formula & symmetry & functional & result & experiment \\
\hline
CuMgSn & P6$_3$mc, No. 186 & DFT (r2SCAN) & volume 19.4 Å^3/atom & CuMgSn (F-43m): volume = 20.09 Å³/atom (diffraction) \\
Ba2NiH4 & C2/c & DFT (r2SCAN) & minimum nickel–hydrogen bond distance d$_{min}$ 1.60 Å; minimum barium–hydrogen bond distance d$_{min}$ 2.69 Å & - \\
IrPd$_3$Se$_8$ & R$\bar{3}$m, No. 166 & r²SCAN+rVV10 & reflectivity at 450 nm 43 %; reflectivity at 550 nm 48 %; reflectivity at 633 nm 50 %; reflectivity at 650 nm 50 % & - \\
F$_{12}$Ni$_3$Rb$_4$Tl & Im$\bar{3}$m, No. 229 & r²SCAN+U & distance to the convex hull 58 meV per atom; density ρ 5.22 g/cm³; formation energy per atom including spin-orbit coupling -2.532 eV atom⁻¹ & - \\
ordered Ba$_{0.5}$Ca$_{0.5}$GaAl & P$\bar{3}$m1, No. 164 & DFT (r2SCAN) & orbital-resolved DOS at E$_F$ for Ba 5d (eV⁻¹ per Ba atom) 0.52; orbital-resolved DOS at E$_F$ for Ca 3d (eV⁻¹ per Ca atom) 0.36; orbital-resolved DOS at E$_F$ for Ga 4s (eV⁻¹ per Ga atom) 0.007; orbital-resolved DOS at E$_F$ for Ga 4p (eV⁻¹ per Ga atom) 0.48; orbital-resolved DOS at E$_F$ for Al 3p (eV⁻¹ per Al atom) 0.43 & - \\
Ca2CdTeO6 & P21/c & DFT (r2SCAN) & O 2p electron count per atom (filled states) 5.2; oxygen 2p band centre (filled states only, valence band top at zero) -1.92 eV & - \\
Cl$_{10}$K$_4$OTc$_2$ & I4/mmm, No. 139 & r²SCAN+rVV10 & volume 25.0 Å^3/atom & - \\
Mn$_6$O$_{23}$Sr$_{12}$ & P$\bar{1}$, No. 2 & r²SCAN+U & m$_e$* along [1$\bar{1}$1] 0.30 m₀; effective electron mass at 14° to the [11$\bar{1}$] direction 0.59 m₀ & - \\
AgBi$_4$S$_7$ & Cm, No. 8 & r²SCAN+rVV10 & plasma energy ħω_p 1.72 eV; RMS Fermi velocity 2.81 ×10⁵ m/s; ρ$_{0λ}$ product 49.6 ×10⁻¹⁶ Ω m²; smallest intraband plasma frequency 0.77 eV; ω$_p$,max 2.10 eV; ρλ along the most favorable axis 32.3 ×10⁻¹⁶ Ω m² & - \\
AsBa$_6$Cl$_3$Se$_2$ & C2/m, No. 12 & r²SCAN+rVV10 & minimum barium–arsenic bond distance d$_{min}$ 3.18 Å; minimum barium–selenium bond distance d$_{min}$ 3.22 Å; minimum barium–chlorine bond distance d$_{min}$ 3.26 Å & - \\
AlRb$_3$S$_3$ & C2/m, No. 12 & r²SCAN+rVV10 & average net Bader charge per Rb atom 0.81 e; average net Bader charge per Al atom 2.33 e; average net Bader charge per S atom -1.58 e & - \\
GeLa$_6$Sb$_2$Se$_3$ & C2/m, No. 12 & r²SCAN+rVV10 & plasma energy ħω_p 3.31 eV; RMS Fermi velocity 6.16 ×10⁵ m/s; ρ$_{0λ}$ product 28.2 ×10⁻¹⁶ Ω m²; smallest intraband plasma frequency 3.25 eV; ω$_p$,max 3.39 eV; ρλ along the most favorable axis 26.9 ×10⁻¹⁶ Ω m² & - \\
GaNiRhTi & I$\bar{4}$m2, No. 119 & DFT (r2SCAN) & rigidity modulus 71.8 GPa; E 192 GPa; transverse contraction ratio 0.34; density ρ 8.73 g/cm³; hydrostatic bulk modulus 199 GPa; universal elastic anisotropy (A$_U$) 1.9 & - \\
CdCs$_2$O$_7$P$_2$ & Pnma, No. 62 & DFT (r2SCAN) & conduction-band density-of-states effective mass 0.54 m₀; effective density of states for electrons at T = 300 K 9.9e+18 cm⁻³; gap to the next-higher conduction band 0.17 eV; effective mass of a hole (m*$_h$) 6.6 m₀; m$_{dh}$* 8.2 m₀; effective valence band density of states (300 K) 5.9e+20 cm⁻³ & - \\
ordered Ta$_{0.4}$Nb$_{0.6}$ & Fmmm, No. 69 & DFT (r2SCAN) & zz component of the Ta electric-field-gradient tensor in its principal axis system 3.29 ×10²¹ V/m²; EFG asymmetry parameter η at the Ta site 0.16; absolute value of eQV_zz/h at the tantalum nucleus 252 MHz; highest pure quadrupole resonance frequency of tantalum 53.9 MHz & - \\
barium selenite (BaSeO$_3$) & P2$_1$/m, No. 11 & DFT (r2SCAN) & Ba 5p electron count per atom (filled states) 5.9; barium 5p band centre (filled states only, valence band top at zero) -10.49 eV; Se 4p electron count per atom (filled states) 2.2; selenium 4p band centre (filled states only, valence band top at zero) -4.67 eV; O 2p electron count per atom (filled states) 5.0; oxygen 2p band centre (filled states only, valence band top at zero) -2.30 eV & - \\
Mg$_2$NbRh$_3$ & P$\bar{3}$m1, No. 164 & DFT (r2SCAN) & zz component of the Mg electric-field-gradient tensor in its principal axis system -0.14 ×10²¹ V/m²; EFG asymmetry parameter η at the Mg site 0.00; absolute value of eQV_zz/h at the magnesium nucleus 0.670 MHz; highest pure quadrupole resonance frequency of magnesium 0.201 MHz; zz component of the Nb electric-field-gradient tensor in its principal axis system 2.30 ×10²¹ V/m²; EFG asymmetry parameter η at the Nb site 0.00 & - \\
TaVMn2 & Pmma & DFT (r2SCAN) & zz component of the Ta electric-field-gradient tensor in its principal axis system -2.86 ×10²¹ V/m²; EFG asymmetry parameter η at the Ta site 0.35; absolute value of eQV_zz/h at the tantalum nucleus 219 MHz; highest pure quadrupole resonance frequency of tantalum 46.4 MHz; zz component of the V electric-field-gradient tensor in its principal axis system -0.50 ×10²¹ V/m²; EFG asymmetry parameter η at the V site 0.93 & - \\
Au$_2$Ga$_2$SrZn & P$\bar{3}$m1, No. 164 & DFT (r2SCAN) & orbital-resolved DOS at E$_F$ for Sr 4d (eV⁻¹ per Sr atom) 0.45; orbital-resolved DOS at E$_F$ for Au 5d (eV⁻¹ per Au atom) 0.078; orbital-resolved DOS at E$_F$ for Zn 3d (eV⁻¹ per Zn atom) 0.008; orbital-resolved DOS at E$_F$ for Ga 4s (eV⁻¹ per Ga atom) 0.041; orbital-resolved DOS at E$_F$ for Ga 4p (eV⁻¹ per Ga atom) 0.43 & - \\
CeGeO & I4/mmm, No. 139 & DFT (r2SCAN) & formation energy from the elements -2.23 eV atom⁻¹ & - \\
V5Ga2Si & I4/mcm & DFT (r2SCAN) & formation energy from the elements -0.34 eV atom⁻¹ & - \\
ordered Ba$_{0.5}$Ca$_{0.5}$F$_2$ & P4/mmm, No. 123 & DFT (r2SCAN) & electron mass m* in the basal (ab) plane 0.62 m₀; electron effective mass along c 0.87 m₀ & - \\
IrK$_3$Na$_2$O$_6$ & C2/m, No. 12 & DFT (r2SCAN) & minimum iridium–oxygen bond distance d$_{min}$ 1.92 Å; minimum sodium–oxygen bond distance d$_{min}$ 2.39 Å; minimum potassium–oxygen bond distance d$_{min}$ 2.56 Å & - \\
Ga$_2$Zn$_3$ & R$\bar{3}$m, No. 166 & DFT (r2SCAN) & formation energy from the elements 0.08 eV atom⁻¹ & - \\